| crystal | symmetry | system | method | remark | result | experiment |
|---|---|---|---|---|---|---|
| vanadium ditelluride | Pa3̄ | - | r2SCAN+rVV10 | - | volume 25.6 Å³ per atom | VTe2 (C2/m): volume 24.47 Å³/atom (diffraction) |
| LiSiON | Pca21 | - | diffusion Monte Carlo on cohesion (with LDA's fixed nodes, against r2SCAN) | - | correction by diffusion Monte Carlo to the cohesive energy 0.06 eV per atom | - |
| BaSrIn₂Se₅ | Pna2₁ | - | r2SCAN | - | formation energy -1.44 eV per atom | - |
| (100)-oriented HgGeSe surface | P2₁/m | - | r2SCAN+rVV10 | - | work function 4.32 eV | - |
| Ni₂MnGa | I4/mmm | - | PBEsol | - | density 8.67 g/cm³; energy above competing phases 24 meV/atom; states at Fermi level 0.39 per eV per atom | Ni2MnGa (Fm-3m): density 8.13 g/cm³ (single crystal) |
| CrIr₂MoO₁₀ | P1 | - | r2SCAN | - | shear modulus 91 GPa; Young's modulus 228 GPa | - |
| NbCuAu3As3 | P-6m2 | - | r2SCAN+rVV10 | - | density 11.15 g/cm³; energy above competing phases 250 meV/atom; cohesive energy 3.95 eV/atom; states at Fermi level 0.38 per eV per atom | - |
| Y2WN4 | Fd-3m | - | r2SCAN | - | calculated least direct gap 1.51 eV | - |
| Fe₂O(O₂)₂ | Imm2 | transition: Néel | HSE06 fit to orders, Monte Carlo | - | Néel temperature by the fit to orders in HSE06 248 K | - |
| (311̄)-oriented BeB₁₀C₄ surface | C2 | - | r2SCAN | may be polar | surface energy 2.33 J/m² | - |
| MnFeF₅ | P2₁/c | - | r2SCAN+U | - | bulk modulus 57 GPa | - |
| FeCoAl₄ | P4/mmm | - | r2SCAN | - | formation energy -0.06 eV per atom | - |
| NdCuMnTe₃ | Cmcm | - | r2SCAN | 4f moments left out | magnetic moment 0.00 μB per atom | - |
| (001)-oriented LuRu₂Si₂ surface | I4/mmm | - | r2SCAN | - | surface energy 1.65 J/m² | - |
| indium antimonide | Pmma | - | r2SCAN+rVV10 | - | density 5.54 g/cm³; cohesive energy 2.78 eV/atom; states at Fermi level 0.073 per eV per atom | InSb (F-43m): cohesive energy 542 kJ/mol, or 2.81 eV per atom (heats of formation); InSb (cubic -43m, F-43m): density 5770 kg/m³ |
| Mg₂NiP₂ | P6₃/mmc | - | r2SCAN+rVV10 | - | density 3.65 g/cm³; energy above competing phases 154 meV/atom; cohesive energy 3.69 eV/atom; states at Fermi level 0.32 per eV per atom | - |
| Ag₃B₂ | P4/mbm | - | r2SCAN | - | volume 13.2 Å³ per atom | - |
| Bi4O7 | Cmcm | - | r2SCAN | - | shear modulus 59 GPa; Young's modulus 152 GPa | - |
| Ni₃SnTe₄ | P3̄m1 | - | r2SCAN+rVV10 | - | volume 21.4 Å³ per atom | - |
| Zn₃FeO₄ | C222 | - | r2SCAN+U | - | volume 11.9 Å³ per atom | - |
| thorium mononitride | P6₃/mmc | - | r2SCAN | - | largest atomic moment 0.13 μB; magnetisation 0.00 T; size of the spin polarisation at Fermi level 0.00 %; lead of parallel spins over the best other order -29 meV per magnetic atom | - |
| nickel pyrovanadate | C2/c | - | r2SCAN+U | - | shear modulus 35 GPa; Young's modulus 93 GPa | - |
| Ti3O5 | Cmc21 | - | a test of r2SCAN+U's magnetic order (no splitting calculated) | not an altermagnet | mean altermagnetic splitting in HSE06 0.000 eV | - |
| BaMn3FeF11 | C2 | - | r2SCAN | - | largest atomic moment 4.23 μB; magnetisation 0.00 T; lead of parallel spins over the best other order -73 meV per magnetic atom | - |
| Mo₂Mn₃Si | P6₃/mmc | - | r2SCAN | - | formation energy -0.15 eV per atom | - |
| gallium selenide | P2₁/c | - | vdW-DF-cx | - | formation energy -0.46 eV per atom | GaSe (phase not stated): formation enthalpy -35 kcal/mol (298 K, combustion calorimetry) |
| Co₂NiCu₃As₃ | P2₁/m | - | r2SCAN+rVV10 | the magnetic order is undecided | largest atomic moment 0.69 μB; magnetisation 0.07 T; size of the spin polarisation at Fermi level 17 %; lead of parallel spins over the best other order 0.0 meV per magnetic atom | - |
| PtVSbS6 | P-1 | - | r2SCAN+rVV10 | - | calculated least direct gap 0.67 eV | - |
| Nb4BeSi | P4/mcc | (221) surface | r2SCAN | - | surface energy 2.83 J/m² | - |
| (310)-oriented BeThN₂ surface | I4̄2d | - | r2SCAN | perhaps lowered by a distortion | surface energy 0.33 J/m² | - |
| SrZnNiO3 | P4/mmm | - | r2SCAN+U | the magnetic order is undecided | largest atomic moment 1.04 μB; magnetisation 0.00 T; size of the spin polarisation at Fermi level 0.00 %; lead of parallel spins over the best other order -1 meV per magnetic atom | - |
| TiV₂O₄ | P3̄m1 | - | r2SCAN+U | - | shear modulus 51 GPa; Young's modulus 134 GPa | - |